Simulation summary

HSE06@PBE predicts that tetragonal C5HfSi4 [I-4] has a calculated Eg^dir of 2.730 eV.
GW (G₀W₀@PBE) gives rhombohedral HfO4Si [R-3m] a calculated Eg^dir of 7.038 eV.
PW91 gives galena (PbS) a calculated Eg^dir of 0.495 eV. Measurements on PbS (Fm-3m) find a smallest direct gap of 0.41 eV (rocksalt, 300 K).
HSE06@PBE gives alpha-GeTe [R3m] (-1.5% biaxial strain in the (11-20) plane, other dimensions held) a calculated Eg^dir of 0.587 eV.
HSE06 predicts that rutile F2Mg ((001) plane strained biaxially by -3.6%, remaining dimensions unchanged) has a calculated Eg^dir of 9.835 eV. Experiment gives unstrained F2Mg (P42/mnm) a band gap of 12.2 eV.
HSE06@PBE gives tetragonal AlB2Sb3 [I-4m2] a calculated Eg^dir of 0.824 eV.
HSE06@PBE predicts that 6H-CdI2 [P-3m1] (-3% isotropic strain within the (0001) plane) has a calculated Eg^dir of 3.064 eV. In the lab, CdI2 (P63mc) shows a smallest direct gap of 3.8 eV (at an unstated temperature, by optical reflectivity, on a single crystal).
HSEsol predicts that Na2SnBr3I3 [Fmm2] has a calculated Eg^dir of 1.355 eV.